DFT results

formula & space group & functional & atomic volume [Å3/atom] & lab value \\
\hline
tetragonal Al2 Na1 Rb1 Se4 & No. 97 & r²SCAN+rVV10 & 25.3 & - \\
monoclinic Br5 Hf2 Se1 & No. 8 & rev-vdW-DF2 & 29.5 & - \\
monoclinic Al3 In3 O16 Si5 & No. 4 & r2SCAN & 15.6 & - \\
monoclinic Cd12 Hg2 La2 Zn3 & No. 12 & r2SCAN & 21.6 & - \\
tetragonal La2 Zn1 & No. 139 & PBEsol & 27.8 & - \\
orthorhombic Ag1 K2 Se4 V1 & No. 70 & r²SCAN+rVV10 & 28.0 & volume 28.67 Å³/atom (diffraction) \\
trigonal Ge1 Ir3 Zn2 & No. 164 & r2SCAN & 13.6 & - \\
tetragonal Hf2 O8 Si1 Ti1 & No. 82 & r²SCAN+rVV10 & 10.1 & - \\
orthorhombic Ca1 Cl1 F3 & No. 38 & r2SCAN & 17.2 & - \\
monoclinic As1 H1 O2 & No. 14 & r²SCAN+D4 & 12.2 & - \\
monoclinic Cl1 I1 Te1 & No. 11 & optB86b-vdW & 32.8 & - \\
MoTcCoP4 & Cm & r2SCAN & 13.9 & - \\
monoclinic Hf3 Mg1 S6 & No. 12 & PBEsol & 20.0 & - \\
rhombohedral As2 Cd1 Sn1 & No. 166 & r²SCAN+rVV10 & 22.5 & - \\
orthorhombic Cd1 Na2 Sb2 Sr1 & No. 26 & r²SCAN+rVV10 & 29.1 & - \\
rhombohedral Ba1 N4 Sr1 Th2 & No. 166 & r²SCAN+rVV10 & 18.9 & - \\
cubic Hf1 Pb1 & No. 225 & r²SCAN+rVV10 & 25.2 & - \\
orthorhombic Pd3 Rb2 S4 & No. 69 & r²SCAN+rVV10 & 24.1 & - \\
tetragonal B2 Co2 Sc1 & No. 139 & PBE & 10.2 & - \\
monoclinic O5 Pb2 Te1 & No. 15 & r2SCAN & 14.8 & volume 14.66 Å³/atom (diffraction) \\
tetragonal In1 Sn2 Sr1 & No. 123 & r2SCAN & 28.3 & - \\
monoclinic Nb1 O6 Re1 & No. 5 & r²SCAN+rVV10 & 17.9 & - \\
orthorhombic H5 Ni1 Ta4 & No. 44 & r2SCAN & 9.6 & - \\
tetragonal B2 Cu2 O6 Sr1 & No. 121 & r2SCAN & 12.3 & volume 12.21 Å³/atom (100 K, diffraction) \\
LiBaAs & P-6m2 & r²SCAN+rVV10 & 26.8 & - \\
BiInBr6 & R-3 & r²SCAN+rVV10 & 31.0 & - \\
orthorhombic Hg7 I2 Te6 & No. 44 & r2SCAN & 36.9 & - \\
α-TeO2 & No. 92 & r2SCAN & 15.1 & volume 14.70 Å³/atom (diffraction) \\
BaLaCrS4 & I4mm & r²SCAN+rVV10 & 23.1 & - \\
Li2ZnGeO4 & Pc & r2SCAN & 10.8 & - \\
rhombohedral CsGeBr3 & No. 160 & r²SCAN+rVV10 & 34.8 & - \\
hexagonal OsB & - & r2SCAN & 10.3 & - \\